formula	space group	case	functional	remark	result	measured
CsPbI$_{2}$Br	No. 62	-	LAK	-	a-axis lattice constant 9.221 angstrom; cell length b 11.809 angstrom; c 8.663 angstrom	-
calciotantite (CaTa$_{4}$O$_{11}$)	-	on the r2SCAN structure	r²SCAN with independent particles and HSE06's gap, at 589 nm	-	index of refraction (n) 2.13; birefringence 0.0681	-
2H-MoSe2	P63/mmc	-	MS2	-	bulk elastic modulus 30 GPa	bulk modulus 45.7 GPa
cotunnite-type SrH2	Pnma	-	r²SCANh	-	theoretical electronic band gap 4.27 eV	-
Ruddlesden–Popper Sr$_{3}$Ti$_{2}$O$_{7}$	-	-	rVV10	-	ΔH$_{f}$ -3.33 eV per atom	-
B1 lanthanum nitride	-	-	AM05	-	mean atomic volume 18.1 Å³/atom	volume 18.50 Å³/atom (diffraction)
RbCuZrS3	Cmcm	-	HSE06+D3	-	ΔH$_{f}$ -1.49 eV per atom	-
Ca2AlTaO6	P21/c	-	PBE+D3	-	ΔH$_{f}$ -3.16 eV per atom	-
β-SrCN2	R-3m	-	HSE06	-	ΔH$_{f}$ -0.87 eV per atom	SrCN2 (phase not stated): formation enthalpy -72.5 kcal/mol, or -0.786 eV/atom (298 K)
zirconium trisulfide	No. 11	-	PET-MAD, harmonic, on a structure that the potential relaxed and DFT didn't	without LO-TO splitting	highest optical phonon frequency at Γ 539 cm⁻¹	highest zone-centre phonon 527 cm⁻¹ (298 K, Ag mode, Raman)
Cu2ZnSnS4	I-4	-	vdW-DF2	-	theoretical electronic band gap 0.00 eV	-
Fe2TiO4	Imma	-	optB86b-vdW	-	spin magnetic moment of Fe 3.15 μB	Fe2TiO4 (phase not stated): ordered moment 4.2 μB (for Fe, 4.2 K)
spinel CuRh$_{2}$S$_{4}$	-	-	BEEF-vdW	-	ΔH$_{f}$ -0.42 eV per atom	-
Mo2BC	Cmcm	-	r²SCAN+rVV10	-	C33 596 GPa; C44 181 GPa; C66 186 GPa	-
Bi2CdS4	C2/m	-	r²SCAN+rVV10	-	ΔH$_{f}$ -0.55 eV per atom	-
cesium germanium triiodide	No. 160	-	revTPSS	-	ΔH$_{f}$ -0.88 eV per atom	-
K3SmAs2S8	C2/c	-	r²SCANh	-	mean atomic volume 28.1 Å³/atom	volume 27.49 Å³/atom (220 K, diffraction)
praseodymium hexaboride	No. 221	-	RPBE	-	a-axis lattice constant 4.173 angstrom	a = 4.132 Å (cubic)
FeB-type titanium monosilicide	-	-	r²SCAN-L	-	a-axis lattice constant 6.518 angstrom; cell length b 3.632 angstrom; c 4.980 angstrom	a = 6.55, b = 3.64, c = 4.99 Å (published cell of synthetic TiSi, on the paper's own axes)
LiAl(PO$_{4}$)(OH)	No. 2	-	B3LYP	-	electronic contribution to the dielectric constant 2.57	-
chalcopyrite magnesium silicon phosphide	-	on the r2SCAN structure	HSE06 with spin-orbit coupling	-	theoretical electronic band gap 2.00 eV	band gap 2.03 eV (chalcopyrite, 298 K, pseudodirect, E perpendicular to c, photoconductivity)
half-Heusler GdPdBi	-	-	r²SCAN+D3	-	shear modulus of a randomly oriented polycrystal 42.6 GPa; polycrystalline Young's modulus E 110 GPa; Poisson's ratio of a randomly oriented polycrystal 0.293; C11 146 GPa; C12 60.4 GPa; C13 60.4 GPa	Young's modulus 102 GPa (half-Heusler, polycrystal, spark plasma sintered, PEM)
rock-salt TiN	Fm-3m	-	vdW-DF3-opt2	-	C33 630 GPa; C44 168 GPa; C66 168 GPa	C44 163 GPa (cubic)
rock-salt thulium arsenide	No. 225	-	rVV10	-	a-axis lattice constant 5.778 angstrom	a = 5.719 Å (NaCl structure)